According to SevenNet-0 (machine-learned potential), W3V2Ti2 in R-3m, no. 166 has a V/N of 15 Å3/atom.
According to LDA, Cd3MgTe4 in I-42m, no. 121 has a V/N of 32 Å3/atom.
According to mBEEF, MgNi2Zn3 in P6/mmm has a V/N of 14 Å3/atom.
According to PBEsol, Mo2Hf2CN2 in Imm2, no. 44 has a V/N of 12 Å3/atom.
At the r2SCAN level, NiAs-type barium monoxide (under uniaxial strain of -1.2% in the [1-100] direction) shows a V/N of 20 Å3/atom.
At the PBEsol level, CuIr in I4_1/amd, no. 141 shows a V/N of 13 Å3/atom.
According to MACE-MPA-0 (machine-learned potential), NaBiHf2O6 in Imm2 (-1% uniaxial strain along [001]) has a V/N of 13 Å3/atom.
At the LAK level, SiGe in P3m1, no. 156 shows a V/N of 22 Å3/atom.
According to WC, Rh2Re in Immm, no. 71 has a V/N of 14 Å3/atom.
At the r2SCAN+SOC level, In2CuAgTe4 in I-4, no. 82 (under 2 GPa pressure) shows a V/N of 31 Å3/atom.
According to HISS+SOC, Mo2NbHf in P4/mmm, no. 123 has a V/N of 17 Å3/atom.
According to r2SCAN+D3(BJ), ZnCd2MgTe4 in Pmm2, no. 25 has a V/N of 33 Å3/atom.
According to r2SCAN, Sn7Se4Te3 in R3m, no. 160 has a V/N of 29 Å3/atom.
At the r2SCAN+D3(BJ)-ATM level, BeRb2Cs2AsP in R3m, no. 160 shows a V/N of 39 Å3/atom.
According to HSE12, Cu3Sn2Pb in R32 has a V/N of 20 Å3/atom.
Experiment gives unstrained SiO2 (C2/c) a volume of 11.38 Å³/atom (diffraction). According to PET-OMAD-S (machine-learned potential), coesite (silicon dioxide) (+2.4% biaxial strain parallel to (100)) has a V/N of 12 Å3/atom.
At the MACE-MPA-0 (machine-learned potential) level, CuPtZr4 in P4/mmm, no. 123 shows a V/N of 20 Å3/atom.
According to r2SCAN+D3(BJ), MgHg4S4Se in R3m (-1.6% biaxial strain in the (0001) plane) has a V/N of 25 Å3/atom.
According to HSE06, Y6C2NO3 in C2/m, no. 12 (under 6 GPa pressure) has a V/N of 14 Å3/atom.
At the r2SCAN level, InAgAuCu in P4_2/mmc, no. 131 shows a V/N of 17 Å3/atom.
According to OFR2, Cu2WTa in Pm, no. 6 has a V/N of 14 Å3/atom.
At the PBEsol+D3 level, Al4P2AsSb in P3m1, no. 156 shows a V/N of 23 Å3/atom.
At the PBEsol level, InSc3Cd2O8 in R-3m, no. 166 shows a V/N of 13 Å3/atom.
At the MS-B86bl level, PdB3 in P-6m2, no. 187 shows a V/N of 9 Å3/atom.
Measurements on PtGe (Pnma) at ambient pressure find a volume of 16.08 Å³/atom (diffraction). At the PET-MAD-S 1.6 (machine-learned potential) level, platinum monogermanide in C2/m, no. 12 (under 2 GPa pressure) shows a V/N of 18 Å3/atom.
As measured, unstrained WS2 (P63/mmc) has a volume of 17.68 Å³/atom (diffraction). At the r2SCAN+rVV10 level, 2H-tungsten disulphide (under uniaxial strain of +1.5% in the [11-20] direction) shows a V/N of 18 Å3/atom.
According to MACE-MPA-0+D3(BJ) (machine-learned potential), TaTe2H in R3m, no. 160 has a V/N of 20 Å3/atom.
In experiments on Nb2SrBa3O9 (P63/mmc), the volume is 16.33 Å³/atom (diffraction). According to r2SCAN+rVV10, Nb2SrBa3O9 in P-3m1, no. 164 has a V/N of 15 Å3/atom.
At the HSE06 level, TiCuB in Cmcm (-0.75% biaxial strain in the (001) plane) shows a V/N of 11 Å3/atom.
At the PBEsol level, NiPdSi2 in Pmn2_1, no. 31 shows a V/N of 13 Å3/atom.
According to PBEsol, KHSe in R3m, no. 160 has a V/N of 25 Å3/atom.
According to MACE-MPA-0 (machine-learned potential), Rh3V2Nb in P4/mmm, no. 123 has a V/N of 14 Å3/atom.